{"formula": "ordered Cs0.5Rb1.5PtSb2", "sg": "Amm2, orthorhombic", "xc": "DFT (PBEsol)", "remark": "doubtful", "harmonic average of the effective mass of holes over crystal directions [m_0]": 2.073}
{"formula": "Cs2PdBiSb", "sg": "Amm2", "case": "1 + 1 superlattice", "xc": "SG4", "remark": "doubtful", "harmonic average of the effective mass of holes over crystal directions [m_0]": 1.028}
{"formula": "PNCl2", "sg": "Cmc21", "xc": "PBEsol+D3(BJ)", "remark": "doubtful", "harmonic average of the effective mass of holes over crystal directions [m_0]": 3.511}
{"formula": "CaBiSbO4", "sg": "C2/m, monoclinic", "case": "2 + 2 superlattice", "xc": "DFT (PBEsol)", "remark": "doubtful", "harmonic average of the effective mass of holes over crystal directions [m_0]": 2.866}
{"formula": "lanthanum lutetium oxide (LaLuO3)", "sg": "P2/m, monoclinic", "case": "1 + 1 superlattice", "xc": "TPSS", "harmonic average of the effective mass of holes over crystal directions [m_0]": 1.755}
{"formula": "titania (TiO2)", "sg": "I41/amd, tetragonal", "xc": "r2SCAN meta-GGA", "remark": "doubtful", "harmonic average of the effective mass of holes over crystal directions [m_0]": 1.347, "experiment": "TiO2 (anatase, I41/amd): hole mass = 0.8 m_e (298 K)"}
{"formula": "lithium metathioborate (LiBS2)", "sg": "I-42d, tetragonal", "xc": "r2SCAN+D4", "harmonic average of the effective mass of holes over crystal directions [m_0]": 0.492, "optical transition energy (median) [eV]": 7.314}
{"formula": "HfFeIrAl", "sg": "F-43m, cubic", "xc": "LAK", "harmonic average of the effective mass of holes over crystal directions [m_0]": 0.305}
{"formula": "ordered AlSe0.5S0.5", "sg": "Cmmm, orthorhombic", "case": "1 + 1 superlattice", "xc": "r2SCAN meta-GGA", "harmonic average of the effective mass of holes over crystal directions [m_0]": 0.259}
{"formula": "ordered LuTa0.5Nb0.5O4", "sg": "C2, monoclinic", "case": "1 + 1 superlattice", "xc": "DFT (PBEsol)", "harmonic average of the effective mass of holes over crystal directions [m_0]": 1.760, "G_Hill [GPa]": 73.74, "Young's modulus (Voigt–Reuss–Hill average) [GPa]": 193.0, "largest normal-mode wavenumber at the simulation cell's Brillouin-zone center [cm^-1]": 805.0, "Hill-averaged Poisson ratio": 0.309, "longitudinal wave velocity of the polycrystalline aggregate [km s⁻¹]": 5.474}
{"formula": "SrPbH2O2ClBr", "sg": "P3m1, trigonal", "case": "1 + 1 superlattice", "xc": "TASK", "harmonic average of the effective mass of holes over crystal directions [m_0]": 2.040, "optical transition energy (median) [eV]": 10.25}
{"formula": "Rb2Pt3Se2S2", "sg": "Cmmm, orthorhombic", "case": "2 + 2 superlattice", "xc": "DFT (PBEsol)", "harmonic average of the effective mass of holes over crystal directions [m_0]": 0.909}
{"formula": "Pb2H2O2ClBr", "sg": "P3m1", "xc": "DFT (PBEsol)", "harmonic average of the effective mass of holes over crystal directions [m_0]": 1.752, "G_Hill [GPa]": 12.15, "Young's modulus (Voigt–Reuss–Hill average) [GPa]": 33.28, "stiffness matrix element C11 [GPa]": 57.66, "stiffness matrix element C12 [GPa]": 36.82, "stiffness matrix element C13 [GPa]": 31.05}
{"formula": "BaGaSb", "sg": "P3m1, trigonal", "xc": "AK13", "harmonic average of the effective mass of holes over crystal directions [m_0]": 0.359}
{"formula": "magnesium gallium selenide (MgGa2Se4)", "sg": "P-42m, tetragonal", "xc": "HSE06 hybrid DFT", "remark": "doubtful", "harmonic average of the effective mass of holes over crystal directions [m_0]": 0.769}
{"formula": "chalcopyrite CuGaTe2", "sg": "I-42d", "xc": "HSE06 hybrid DFT", "harmonic average of the effective mass of holes over crystal directions [m_0]": 0.227, "experiment": "CuGaTe2 (I-42d): hole mass = 0.65 m_e (powder, doped, 300 K, density-of-states mass from measured Seebeck and Hall data)"}
{"formula": "SrCaMo2O8", "sg": "P-1", "case": "2 + 2 superlattice", "xc": "r2SCAN+rVV10", "harmonic average of the effective mass of holes over crystal directions [m_0]": 2.371}
{"formula": "MgZnS2", "sg": "P3m1", "case": "1 + 1 superlattice", "xc": "DFT-LDA", "harmonic average of the effective mass of holes over crystal directions [m_0]": 0.473}
{"formula": "NaCuClI", "sg": "P3m1", "xc": "HSE06 hybrid DFT", "remark": "doubtful", "harmonic average of the effective mass of holes over crystal directions [m_0]": 0.666}
{"formula": "ordered ZnTe0.25S0.25Se0.5", "sg": "P2221, orthorhombic", "case": "2 + 2 superlattice", "xc": "r2SCAN meta-GGA", "harmonic average of the effective mass of holes over crystal directions [m_0]": 0.310}
{"formula": "ordered CaSn2Se1.5S1.5", "sg": "P2/m, monoclinic", "case": "1 + 1 superlattice", "xc": "r2SCAN meta-GGA", "harmonic average of the effective mass of holes over crystal directions [m_0]": 0.185}
{"formula": "ordered AlSiSb0.5P0.5", "sg": "Pm, monoclinic", "case": "1 + 1 superlattice", "xc": "DFT (PBEsol)", "harmonic average of the effective mass of holes over crystal directions [m_0]": 0.254}
{"formula": "ordered CuIn0.5Ga0.5O2", "sg": "R-3m, rhombohedral", "case": "1 + 1 superlattice", "xc": "HSE06 hybrid DFT", "harmonic average of the effective mass of holes over crystal directions [m_0]": 2.417}
{"formula": "Ti2Ru3Sb2", "sg": "R3m", "xc": "BLYP", "harmonic average of the effective mass of holes over crystal directions [m_0]": 0.759}